We ran DD-RSH-CAM on CsHF (space group #12) (under 4.5 GPa) and found that its computed band-gap energy is 10.46 eV. When Hf2NbTiN4 (space group #25) is calculated with PBEsol+DMFT, the maximum long-time d-shell magnetic moment in the paramagnetic phase is 0.109 μB, the max. d-shell μ_inst is 1.608 μB and the mass enhancement m*/m is 1.127. When eta-AuSn4 (space group #68) (under biaxial strain of +1.6% in the (001) plane) is calculated with optB88-vdW, the cell volume per atom is 27.5 Å3/atom. When unstrained AuSn4 (Aea2) is measured, the volume is 24.84 Å³/atom (diffraction). We ran HSE06 hybrid DFT on Au2Ag3 (space group #166) (in the Ni2Ag3 lattice) (remark: without LO-TO splitting) and found that its highest-frequency Γ mode without LO–TO splitting is 217 1/cm.